Calculated properties

Formula, Space group, System, expt., Theory, Calculated energy gap [eV]
Cd2Sb2O7, Fd-3m, -, -, rVV10, 0.7
SnSi2O6, C2, -, -, HSE06, 5.3
Al4Sb3Se, Pmm2, with the lattice vectors of Sc4Sb3Se, -, HSE06, 0.0
Cu2MoMg, P4/mmm, -, -, r2SCAN, 0.0
NbTa2Mo3, Amm2, on the lattice of NbW2Mo3, -, HISS, 0.0
Zn2Cd3STe4, R3m, -, -, HSE06, 1.2
Sn3O4, P21/c, +3.6% biaxial strain in the (100) plane, "Sn3O4 (P21/c): band gap 2.46 eV (powder, nanostructure, UV-vis diffuse reflectance)", TASK, 3.1
AlGa3P3Sb, R3m, -, -, r2SCAN, 0.3
BAlNAs, R3m, -, -, rev-vdW-DF2, 0.0
ZnHgBe2Te4, Pmm2, -, -, PBEsol+U+SOC, 0.7
Ag3Cu2La, P6/mmm, -, -, HSE06, 0.0
aluminum phosphide, P42/mnm, -, AlP (phase not stated): band gap 2.5 eV (rounded value), RS-DDH, 2.5
AlYLi2SeS3, Pm, -, -, r2SCAN, 1.8
barium aluminum niobate, Fm-3m, uniaxially strained by +2% along [111], -, MVS, 3.5
tin dioxide, Ama2, -, "SnO2 (phase not stated): band gap 3.6 eV (bulk, approximate)", HSE06, 4.1
ZnAg2SiO4, Pc, uniaxially strained by -0.5% along [001], -, rVV10, 0.5